Relaxed structures from a DFT study of interstitial Co in ZrSiO4 (I41/amd)

They can include metastable forms and reference structures, such as a clean host or a free molecule. Learned potentials proposed many of the starting structures, and made any amorphous part.

A periodic cell (CoO64Si16Zr16, charge -1), relaxed in DD-RSH-CAM with forces of up to 0.17 eV/Å left:
97
Lattice="6.6226 -6.6226 5.988 6.6226 6.6226 5.988 -6.6226 -6.6226 5.988" pbc="T T T"
Co 1.641 0.157 1.49
O -1.205 -1.673 2.64
O 1.211 -1.687 2.656
Si -0.01 -1.664 3.729
Zr 3.311 1.643 3.773
O 3.317 -2.89 4.174
O 3.297 -0.477 4.205
O -0.028 -2.873 4.808
O 0.028 -0.458 4.8
Zr -0.099 -4.975 5.271
Si 3.305 -1.688 5.262
O -4.547 -4.59 5.401
O 4.478 -4.969 5.621
O -2.238 -5.032 5.693
O 2.06 -4.978 5.67
O 2.111 1.608 5.721
O 4.529 1.634 5.666
O 2.095 -1.698 6.328
O 4.515 -1.68 6.329
Si -3.591 -4.98 6.725
Si 3.293 -4.975 6.718
Zr -0.012 -1.665 6.716
Zr 6.614 -1.709 6.742
Zr 6.553 4.904 6.676
Si 3.331 1.627 6.757
O 6.448 -6.243 7.047
O 6.614 -3.77 7.139
O -0.021 -6.188 7.169
O -0.036 -3.775 7.153
O 6.616 0.412 7.169
O 6.589 2.824 7.151
O 3.316 -6.187 7.792
O -3.324 -3.771 7.822
O 3.329 -3.774 7.808
O 3.34 0.415 7.82
O 3.328 2.854 7.809
O -3.166 -6.241 7.915
Zr 3.314 -8.28 8.226
Si 0.001 -4.975 8.243
Si 6.879 -4.981 8.235
Zr 3.306 -1.664 8.246
Si 6.609 1.624 8.24
Zr -3.259 -8.34 8.283
O -1.222 -1.68 8.632
O 1.199 -1.7 8.632
O -1.19 -8.304 8.66
O 1.221 -8.295 8.661
O 5.4 -1.657 8.662
O 7.818 -1.679 8.67
O -1.185 -4.972 9.339
O 1.233 -4.978 9.292
O 5.53 -5.028 9.269
O 5.409 1.646 9.331
O 7.821 1.65 9.303
O 7.843 -4.605 9.556
Si 0.015 -8.295 9.733
Zr 3.392 -4.973 9.69
Si -0.011 -1.688 9.698
Si 6.602 -1.647 9.74
Zr 9.902 1.62 9.732
Zr 3.29 1.686 9.738
O 3.387 -9.424 10.083
O 3.309 -7.043 10.149
O 9.907 -0.465 10.145
O 3.323 -2.873 10.152
O 9.96 -2.877 10.156
O 3.263 -0.458 10.162
O -0.046 -9.5 10.794
O 0.009 -7.088 10.805
O -0.025 -2.892 10.786
O 0 -0.479 10.756
O 6.607 -0.422 10.801
O 6.535 -2.804 10.864
Zr -0.014 -11.605 11.191
Si 3.316 -8.268 11.209
Zr 0.016 -5.003 11.217
Zr 6.628 -4.938 11.212
Si 3.303 -1.664 11.232
Si 9.901 -1.671 11.216
O 2.096 -4.972 11.646
O 4.508 -4.977 11.619
O 2.099 -8.301 12.278
O 4.516 -8.28 12.288
O 2.084 -1.692 12.306
O 4.5 -1.672 12.32
O 8.696 -1.671 12.289
O 11.106 -1.682 12.288
Si 3.309 -4.998 12.71
Zr 6.603 -1.659 12.722
O 6.578 -6.208 13.128
O 6.589 -3.769 13.141
O 3.3 -6.211 13.779
O 3.329 -3.799 13.799
Zr 3.302 -8.332 14.207
Si 6.586 -4.997 14.193
O 7.807 -5.016 15.228
O 5.389 -4.99 15.284

A periodic cell (CoO64Si16Zr16, charge -1), relaxed in DD-RSH-CAM with forces of up to 0.13 eV/Å left:
97
Lattice="6.6226 -6.6226 5.988 6.6226 6.6226 5.988 -6.6226 -6.6226 5.988" pbc="T T T"
Co 1.646 0.106 1.491
O -1.206 -1.674 2.644
O 1.216 -1.674 2.659
Si -0.008 -1.662 3.729
Zr 3.315 1.642 3.772
O 3.317 -2.888 4.175
O 3.298 -0.475 4.207
O -0.021 -2.872 4.807
O 0.023 -0.456 4.8
Zr -0.092 -4.973 5.264
Si 3.304 -1.686 5.263
O -4.537 -4.618 5.416
O 4.472 -4.962 5.616
O -2.222 -5.024 5.689
O 2.06 -4.977 5.67
O 2.108 1.608 5.716
O 4.526 1.637 5.664
O 2.094 -1.698 6.328
O 4.516 -1.681 6.329
Si -3.556 -4.985 6.731
Si 3.292 -4.974 6.719
Zr -0.012 -1.662 6.715
Zr 6.615 -1.705 6.742
Zr 6.537 4.907 6.675
Si 3.328 1.627 6.754
O 6.393 -6.24 7.042
O 6.604 -3.771 7.14
O -0.019 -6.188 7.169
O -0.035 -3.774 7.152
O 6.614 0.413 7.17
O 6.589 2.826 7.15
O 3.313 -6.188 7.792
O -3.311 -3.771 7.821
O 3.328 -3.774 7.809
O 3.338 0.415 7.818
O 3.324 2.854 7.807
O -3.102 -6.239 7.921
Zr 3.313 -8.283 8.228
Si 0.001 -4.974 8.242
Si 6.846 -4.985 8.229
Zr 3.306 -1.662 8.244
Si 6.608 1.627 8.238
Zr -3.243 -8.338 8.287
O -1.222 -1.681 8.632
O 1.199 -1.699 8.633
O -1.18 -8.309 8.661
O 1.226 -8.294 8.661
O 5.4 -1.658 8.663
O 7.816 -1.68 8.669
O -1.179 -4.962 9.345
O 1.234 -4.977 9.291
O 5.514 -5.022 9.273
O 5.409 1.649 9.328
O 7.822 1.65 9.301
O 7.832 -4.626 9.542
Si 0.022 -8.296 9.735
Zr 3.385 -4.974 9.697
Si -0.011 -1.686 9.698
Si 6.602 -1.647 9.74
Zr 9.902 1.623 9.726
Zr 3.29 1.686 9.733
O 3.382 -9.429 10.087
O 3.308 -7.045 10.148
O 9.904 -0.464 10.144
O 3.316 -2.871 10.153
O 9.954 -2.876 10.151
O 3.268 -0.456 10.16
O -0.039 -9.499 10.797
O 0.012 -7.087 10.804
O -0.024 -2.888 10.786
O -0.004 -0.476 10.755
O 6.609 -0.423 10.802
O 6.537 -2.807 10.861
Zr -0.02 -11.604 11.19
Si 3.315 -8.269 11.209
Zr 0.015 -5 11.223
Zr 6.627 -4.939 11.217
Si 3.301 -1.661 11.232
Si 9.894 -1.673 11.214
O 2.095 -4.972 11.648
O 4.508 -4.974 11.621
O 2.099 -8.302 12.28
O 4.517 -8.281 12.287
O 2.079 -1.676 12.303
O 4.5 -1.673 12.317
O 8.691 -1.67 12.288
O 11.096 -1.687 12.288
Si 3.309 -4.996 12.711
Zr 6.604 -1.661 12.723
O 6.579 -6.207 13.131
O 6.593 -3.769 13.142
O 3.302 -6.21 13.779
O 3.328 -3.796 13.799
Zr 3.302 -8.328 14.205
Si 6.589 -4.996 14.195
O 7.809 -5.015 15.233
O 5.391 -4.986 15.286

A periodic cell (CoO64Si16Zr16, charge -2, net moment 1 μB), relaxed in DD-RSH-CAM with forces of up to 0.21 eV/Å left:
97
Lattice="6.6226 -6.6226 5.988 6.6226 6.6226 5.988 -6.6226 -6.6226 5.988" pbc="T T T"
Co 1.601 0.015 2.572
O -1.24 -1.656 2.713
O 1.192 -1.998 2.81
Si -0.045 -1.732 3.792
Zr 3.337 1.742 3.807
O 3.356 -2.839 4.147
O 3.231 -0.397 4.183
O 0.039 -0.496 4.842
O -0.12 -2.9 4.9
Si 3.307 -1.638 5.22
Zr -0.034 -4.982 5.251
O 4.376 -4.773 5.513
O -4.538 -4.977 5.648
O 2.025 -4.957 5.676
O -2.131 -4.947 5.654
O 2.12 1.682 5.733
O 4.531 1.663 5.685
O 2.107 -1.69 6.307
O 4.522 -1.62 6.297
Si -3.339 -4.926 6.738
Si 3.282 -4.937 6.695
Zr 6.637 -1.708 6.739
O 5.877 -6.055 6.827
Zr -0.003 -1.66 6.755
Si 3.337 1.663 6.773
Zr 6.684 5.178 6.84
O 6.674 -3.824 7.141
O 6.612 2.85 7.133
O -0.016 -6.171 7.16
O -0.018 -3.756 7.19
O 6.631 0.423 7.176
O 3.282 -6.156 7.768
O -3.191 -6.102 7.829
O -3.314 -3.703 7.798
O 3.33 -3.747 7.787
O 3.331 0.44 7.826
O 3.332 2.869 7.843
Si 6.593 -5.214 8.099
Zr -3.244 -8.379 8.186
Zr 3.331 -8.268 8.217
Zr 3.325 -1.663 8.219
Si 6.608 1.662 8.22
Si 0.01 -4.969 8.25
O -1.126 -8.238 8.64
O 1.233 -1.667 8.633
O 5.429 -1.678 8.639
O 1.264 -8.275 8.666
O 7.847 -1.659 8.667
O -1.186 -1.629 8.66
O 1.245 -4.981 9.287
O 5.443 -5.007 9.291
O -1.179 -4.95 9.341
O 5.398 1.655 9.305
O 7.803 1.651 9.317
O 7.88 -4.756 9.47
Si 0.047 -8.246 9.733
Zr 3.36 -4.979 9.692
Si 0.037 -1.666 9.732
Si 6.628 -1.665 9.727
Zr 3.29 1.656 9.748
Zr 9.89 1.689 9.697
O 3.326 -7.074 10.142
O 3.35 -2.881 10.111
O 3.32 -0.464 10.146
O 3.311 -9.492 10.171
O 9.983 -2.814 10.166
O 9.94 -0.408 10.168
O 0.003 -9.463 10.801
O 0.038 -7.054 10.817
O 0.029 -2.893 10.753
O 6.605 -2.843 10.825
O 0.091 -0.436 10.768
O 6.612 -0.443 10.788
Zr -0.104 -11.573 11.193
Si 3.313 -8.275 11.227
Zr 0.027 -4.923 11.247
Zr 6.657 -4.944 11.183
Si 3.329 -1.688 11.206
Si 9.953 -1.613 11.246
O 2.128 -5 11.615
O 4.538 -4.994 11.626
O 4.563 -1.685 12.249
O 2.102 -8.277 12.297
O 4.516 -8.257 12.309
O 2.129 -1.75 12.263
O 11.127 -1.654 12.335
O 8.715 -1.645 12.286
Si 3.326 -5.028 12.692
Zr 6.629 -1.654 12.73
O 6.638 -6.18 13.134
O 6.622 -3.751 13.136
O 3.306 -6.234 13.766
O 3.308 -3.86 13.787
Zr 3.324 -8.27 14.231
Si 6.631 -4.967 14.198
O 5.411 -4.976 15.261
O 7.842 -4.953 15.26

A periodic cell (CoO64Si16Zr16, charge -3), relaxed in DD-RSH-CAM with forces of up to 0.11 eV/Å left:
97
Lattice="6.6226 -6.6226 5.988 6.6226 6.6226 5.988 -6.6226 -6.6226 5.988" pbc="T T T"
Co 1.576 -0.057 2.407
O 1.338 -1.946 2.584
O -1.172 -1.621 2.64
Zr 3.001 1.556 3.65
Si 0.119 -1.285 3.656
O 3.372 -2.918 4.186
O 3.486 -0.507 4.176
O 0.082 -2.671 4.763
O -0.191 -0.355 5.014
Zr -0.014 -4.812 5.19
Si 3.377 -1.691 5.24
O -4.523 -5.023 5.614
O -2.121 -4.934 5.641
O 4.447 -4.942 5.614
O 2.06 -4.962 5.656
O 2.088 1.56 5.716
O 4.553 1.614 5.725
O 2.154 -1.634 6.3
O 4.555 -1.722 6.353
Si -3.347 -5.016 6.714
Si 3.281 -4.978 6.722
Zr -0.007 -1.609 6.677
Si 3.327 1.62 6.74
Zr 6.62 4.998 6.689
Zr 6.644 -1.728 6.782
O 6.327 -6.171 6.94
O -0.019 -3.738 7.118
O 6.587 2.845 7.095
O -0.022 -6.145 7.152
O 6.678 -3.805 7.188
O 6.625 0.415 7.193
O -3.225 -6.317 7.679
O 3.29 -6.196 7.783
O -3.353 -3.815 7.789
O 3.3 -3.774 7.793
O 3.332 0.428 7.844
O 3.299 2.848 7.805
Zr -3.232 -8.392 8.221
Zr 3.384 -8.296 8.228
Si -0.025 -4.938 8.23
Zr 3.325 -1.677 8.225
Si 6.616 1.676 8.199
Si 6.826 -5.069 8.344
O -1.213 -1.681 8.634
O 1.232 -1.684 8.627
O -1.129 -8.311 8.653
O 1.272 -8.267 8.679
O 5.418 -1.648 8.671
O 7.826 -1.623 8.694
O -1.221 -4.955 9.301
O 5.4 -5.002 9.294
O 1.215 -4.949 9.271
O 5.416 1.729 9.294
O 7.83 1.713 9.277
O 7.639 -4.272 9.65
Si 0.059 -8.287 9.748
Zr 3.368 -4.989 9.706
Si 0.011 -1.681 9.684
Zr 3.302 1.646 9.724
Zr 9.923 1.635 9.724
Si 6.606 -1.577 9.767
O 3.32 -9.501 10.144
O 3.344 -2.883 10.115
O 9.916 -2.856 10.119
O 3.355 -0.466 10.149
O 3.339 -7.09 10.164
O 9.94 -0.447 10.16
O 0.022 -0.455 10.717
O 0.019 -9.492 10.826
O 0.029 -7.083 10.817
O -0.009 -2.871 10.77
O 6.634 -0.31 10.771
O 6.456 -2.669 10.949
Si 3.318 -8.305 11.23
Zr -0.063 -4.979 11.194
Si 3.33 -1.689 11.207
Si 9.918 -1.681 11.209
Zr -0.047 -11.613 11.278
Zr 6.581 -4.854 11.273
O 2.075 -5.006 11.641
O 4.483 -4.959 11.649
O 2.089 -1.718 12.208
O 2.102 -8.314 12.301
O 4.494 -8.347 12.328
O 4.512 -1.702 12.312
O 8.717 -1.657 12.29
O 11.125 -1.708 12.28
Si 3.275 -5.029 12.711
Zr 6.627 -1.582 12.746
O 6.61 -6.171 13.238
O 6.622 -3.736 13.176
O 3.294 -6.238 13.786
O 3.339 -3.843 13.799
Zr 3.312 -8.339 14.233
Si 6.624 -4.944 14.257
O 5.406 -4.946 15.318
O 7.849 -4.937 15.297

A periodic cell (CoO64Si16Zr16, charge -3), relaxed in DD-RSH-CAM with forces of up to 0.24 eV/Å left:
97
Lattice="6.6226 -6.6226 5.988 6.6226 6.6226 5.988 -6.6226 -6.6226 5.988" pbc="T T T"
Co 1.593 -0.043 2.426
O 1.163 -1.973 2.519
O -1.239 -1.614 2.652
Si 0.051 -1.406 3.674
Zr 3.207 1.659 3.729
O 3.347 -2.918 4.199
O 3.48 -0.499 4.193
O 0.048 -2.729 4.769
O -0.174 -0.395 4.987
Zr 0.004 -4.852 5.191
Si 3.365 -1.685 5.246
O -4.498 -4.996 5.634
O -2.092 -4.899 5.618
O 4.477 -4.948 5.629
O 2.078 -4.957 5.658
O 2.089 1.587 5.736
O 4.531 1.621 5.699
O 2.141 -1.636 6.304
O 4.546 -1.723 6.357
Si -3.294 -4.964 6.711
Si 3.297 -4.969 6.724
Zr -0.009 -1.613 6.686
Zr 6.584 4.93 6.656
Zr 6.633 -1.738 6.779
Si 3.324 1.625 6.754
O 6.421 -6.243 6.928
O 0.002 -6.145 7.137
O -0.004 -3.743 7.122
O 6.561 2.801 7.075
O 6.653 -3.821 7.177
O 6.619 0.394 7.183
O -3.164 -6.223 7.695
O 3.303 -6.185 7.787
O -3.324 -3.759 7.783
O 3.3 -3.766 7.797
O 3.34 0.427 7.842
O 3.309 2.853 7.814
Zr -3.213 -8.383 8.238
Zr 3.352 -8.278 8.229
Si 0.004 -4.946 8.219
Zr 3.317 -1.676 8.23
Si 6.613 1.647 8.199
Si 6.782 -5.027 8.368
O -1.219 -1.692 8.617
O 1.23 -1.701 8.624
O -1.1 -8.292 8.653
O 1.283 -8.272 8.693
O 5.411 -1.667 8.675
O 7.816 -1.629 8.689
O -1.182 -4.963 9.304
O 1.232 -4.961 9.272
O 5.38 -4.967 9.303
O 5.412 1.703 9.283
O 7.822 1.681 9.278
O 7.68 -4.268 9.625
Zr 3.359 -4.976 9.72
Si 0.003 -1.696 9.667
Zr 3.305 1.652 9.725
Zr 9.926 1.652 9.715
Si 0.067 -8.293 9.755
Si 6.601 -1.599 9.767
O 3.31 -9.493 10.147
O 3.317 -2.87 10.132
O 9.918 -2.807 10.132
O 3.345 -0.453 10.145
O 3.321 -7.077 10.169
O 9.931 -0.411 10.165
O 0 -0.472 10.691
O 0.022 -9.503 10.827
O 0.035 -7.093 10.828
O -0.019 -2.89 10.755
O 6.625 -0.33 10.768
O 6.456 -2.69 10.95
Si 3.308 -8.295 11.23
Zr -0.038 -5.007 11.196
Si 3.31 -1.665 11.216
Si 9.901 -1.636 11.217
Zr -0.026 -11.642 11.27
Zr 6.618 -4.861 11.252
O 2.079 -5.012 11.636
O 4.493 -4.958 11.653
O 2.059 -1.667 12.209
O 2.092 -8.312 12.3
O 4.491 -8.33 12.318
O 4.508 -1.676 12.297
O 11.109 -1.697 12.281
O 8.7 -1.634 12.294
Si 3.281 -5.032 12.71
Zr 6.606 -1.593 12.749
O 6.621 -6.181 13.229
O 6.635 -3.74 13.177
O 3.301 -6.251 13.773
O 3.291 -3.865 13.807
Zr 3.3 -8.318 14.23
Si 6.627 -4.954 14.248
O 5.407 -4.949 15.308
O 7.845 -4.949 15.303

A periodic cell (CoO64Si16Zr16, charge -2, atomic moments summing to 1 μB), relaxed in r2SCAN:
97
Lattice="6.6226 -6.6226 5.988 6.6226 6.6226 5.988 -6.6226 -6.6226 5.988" pbc="T T T"
O -1.203 -1.705 2.641
O 1.235 -1.666 2.678
Si -0.004 -1.677 3.728
Zr 3.343 1.647 3.738
O 3.315 -2.876 4.173
O 3.303 -0.445 4.215
O -0.012 -2.889 4.812
O 0.007 -0.453 4.794
Zr -0.065 -4.983 5.258
Si 3.31 -1.673 5.261
O 4.523 -4.936 5.615
O -2.176 -5.04 5.678
O 2.071 -4.96 5.681
O 2.108 1.633 5.701
O 4.556 1.656 5.662
O 2.086 -1.685 6.322
O 4.528 -1.655 6.327
Si -3.581 -4.953 6.648
Si 3.332 -4.947 6.709
Zr -0.006 -1.666 6.719
Zr 6.621 -1.706 6.727
Si 3.339 1.646 6.737
Zr 6.542 4.916 6.683
Co -5.071 -6.438 7.154
O 6.207 -6.287 7.185
O 0.008 -6.204 7.175
O -0.018 -3.763 7.157
O 6.566 -3.74 7.191
O 6.64 0.399 7.168
O 6.63 2.828 7.15
O 3.329 -6.169 7.788
O -3.329 -3.759 7.798
O 3.346 -3.736 7.805
O 3.353 0.422 7.792
O 3.321 2.882 7.79
O -3.15 -6.201 7.931
Zr 3.335 -8.244 8.206
Si 0.024 -4.977 8.238
Si 6.79 -5.02 8.21
Zr 3.309 -1.636 8.245
Si 6.646 1.623 8.237
Zr -3.268 -8.287 8.275
O -1.233 -1.693 8.626
O 1.208 -1.683 8.647
O -1.186 -8.307 8.662
O 1.248 -8.305 8.675
O 7.833 -1.687 8.663
O 5.389 -1.644 8.674
O -1.173 -4.964 9.328
O 1.265 -4.967 9.285
O 5.489 -4.982 9.305
O 5.423 1.649 9.309
O 7.857 1.644 9.31
O 7.854 -4.786 9.473
Si 0.024 -8.311 9.743
Zr 3.395 -4.937 9.705
Si -0.022 -1.688 9.704
Si 6.612 -1.658 9.735
Zr 9.966 1.642 9.737
Zr 3.32 1.747 9.715
O 3.508 -9.367 10.031
O 9.936 -2.884 10.14
O 9.908 -0.45 10.136
O 3.266 -0.403 10.149
O 3.311 -6.993 10.155
O 3.32 -2.842 10.167
O -0.039 -9.505 10.819
O 0.011 -7.068 10.788
O -0.017 -2.916 10.767
O 6.573 -2.846 10.841
O -0.061 -0.48 10.766
O 6.623 -0.43 10.797
Si 3.331 -8.246 11.192
Zr 0.033 -4.995 11.223
Zr 6.641 -4.958 11.223
Si 9.889 -1.667 11.201
Si 3.311 -1.608 11.23
Zr 0.159 -11.65 11.328
O 2.189 -10.883 11.352
O 4.54 -4.952 11.647
O 2.107 -4.944 11.645
O 2.099 -8.26 12.256
O 4.533 -8.268 12.281
O 2.084 -1.671 12.309
O 8.676 -1.654 12.276
O 11.092 -1.705 12.277
O 4.525 -1.631 12.306
Si 3.321 -4.972 12.722
Zr 6.613 -1.67 12.734
O 6.615 -6.217 13.128
O 6.64 -3.765 13.163
O 3.3 -6.209 13.768
O 3.332 -3.757 13.795
Zr 3.298 -8.32 14.191
Si 6.616 -5.008 14.221
O 5.375 -5.008 15.24
O 7.855 -5.061 15.253
